trigonal ordered Ga0.5Al0.5Te in P3m1, #156 | PET-MAD-S 1.6+D3(BJ) (machine-learned potential) | enthalpy of formation: -0.4 eV/atom
orthorhombic HfTi2CN2 in Imm2, #44, (010) slab, thickness t = 4.3 Å | DFT (r2SCAN) | E_vac − EF: 2.6 eV
CdZnSe2 in P3m1, (11-20) surface, 4.2 Å film | DFT (PBE) | computed band gap Eg: 2.3 eV; vs experiment: bulk CdZnSe2 (alloy, F-43m): band gap = 2.1 eV (experimental value quoted from Adachi's 2009 compilation)
orthorhombic Al3CuCoRu in Amm2, #38 | DFT (PBE) | a-axis lattice constant: 3.001 Å | b: 4.127 Å | c-axis lattice parameter: 12.45 Å | D_calc: 6.560 g cm⁻³ | mean nearest-neighbour (NN) spacing: 2.519 Å | minimum nearest-neighbour distance: 2.467 Å